First-principles data

[AM05] tetragonal NaRbHI in No. 99: V/N = 34.7 Å³/atom
[PBE+D3(BJ)] Ta2PdS6 in C2/m: V/N = 18.7 Å³/atom [lab value: volume 19.25 Å³/atom (diffraction)]
[DFT (PBEsol)] monoclinic SiC (silicon carbide) in No. 8: V/N = 11.0 Å³/atom [lab value: SiC (R3m): volume 10.35 Å³/atom (diffraction)]
[r2SCAN+rVV10] triclinic TiK4O4 in No. 2: V/N = 18.6 Å³/atom
[DFT (PBEsol)] GeSn4SiN8 in Pm: V/N = 14.7 Å³/atom
[SevenNet-0 (machine-learned potential)] rhombohedral NiCo2Rh3 in No. 155: V/N = 12.7 Å³/atom
[MACE-MPA-0 (machine-learned potential)] rhombohedral Ni2Pd4PtCo in No. 160: V/N = 14.0 Å³/atom
[MACE-MPA-0 (machine-learned potential)] orthorhombic Ni2CoSi6 in No. 71: V/N = 13.2 Å³/atom
[PBE+D4] orthorhombic Al2GaAs3 in No. 44: V/N = 22.9 Å³/atom
[PET-OMAD-S (machine-learned potential)] monoclinic hafnium oxide: V/N = 11.3 Å³/atom [lab value: volume 11.53 Å³/atom (diffraction)]
[DFT (PBEsol)] NiAs-type chromium monotelluride: V/N = 21.3 Å³/atom [lab value: volume 21.31 Å³/atom (diffraction)]
[MACE-MPA-0 (machine-learned potential)] W3Zr2Si4 in C2/m: V/N = 15.8 Å³/atom
[PET-MAD-S 1.6 (machine-learned potential)] orthorhombic ordered GaP0.4Sb0.6 in No. 44: V/N = 25.1 Å³/atom
[DFT (PBE)] monoclinic AlGa4P2N3 in No. 8: V/N = 14.8 Å³/atom
[SevenNet-l3i5 (machine-learned potential)] Al3P2As in P3m1: V/N = 21.6 Å³/atom
[DFT (PBEsol)] B4 zinc oxide: V/N = 11.8 Å³/atom [lab value: volume 11.80 Å³/atom (diffraction)]
[r2SCAN meta-GGA] trigonal Al2GaP3 in No. 156: V/N = 20.5 Å³/atom
[SevenNet-0 (machine-learned potential)] orthorhombic CdZn2S3 in No. 36: V/N = 22.0 Å³/atom
[MACE-MPA-0 (machine-learned potential)] CuAu-ordered GaAs0.5P0.5: V/N = 22.2 Å³/atom
[MACE-MPA-0 (machine-learned potential)] tetragonal CaBaGe2O6 in No. 123: V/N = 11.7 Å³/atom
[MEAM (force field)] tetragonal NiCoFe4Mn2 in No. 99 (remark: doubtful: it relaxed to a cell whose proportions differ from the given one's by over 8%): V/N = 11.7 Å³/atom
[PBE+D3(BJ)] Cd3HgTe4 in P-43m: V/N = 34.2 Å³/atom
[PBE+D3(BJ)] monoclinic ordered W0.25Mo0.75S2 in No. 8: V/N = 17.2 Å³/atom
[DFT-LDA] coloradoite (mercury telluride) (remark: doubtful): V/N = 33.2 Å³/atom [lab value: volume 33.70 Å³/atom (diffraction)]
[DFT (PBE)] cubic ZnCuNi2 in No. 225: V/N = 11.7 Å³/atom
[WC] cubic SnTlCsCl6 in No. 216: V/N = 28.6 Å³/atom
[optB88-vdW] wurtzite CdTe in P63mc: V/N = 36.8 Å³/atom [lab value: CdTe (F-43m): volume 34.01 Å³/atom (diffraction)]
[PET-OMat-S (machine-learned potential)] orthorhombic AlGaInAs3 in No. 44: V/N = 25.5 Å³/atom
[Stillinger-Weber (force field)] cubic ordered Cd0.75Hg0.25Se in No. 215: V/N = 27.8 Å³/atom
[DFT (PBEsol)] thortveitite-type indium disilicate: V/N = 12.1 Å³/atom [lab value: volume 11.89 Å³/atom (300 K, diffraction)]
[PET-OMAD-S (machine-learned potential)] TaB in Fm-3m: V/N = 11.9 Å³/atom [lab value: TaB (Cmcm): volume 11.21 Å³/atom (diffraction)]
[PBE+D3(BJ)] Ag2ClI in P4mm: V/N = 25.1 Å³/atom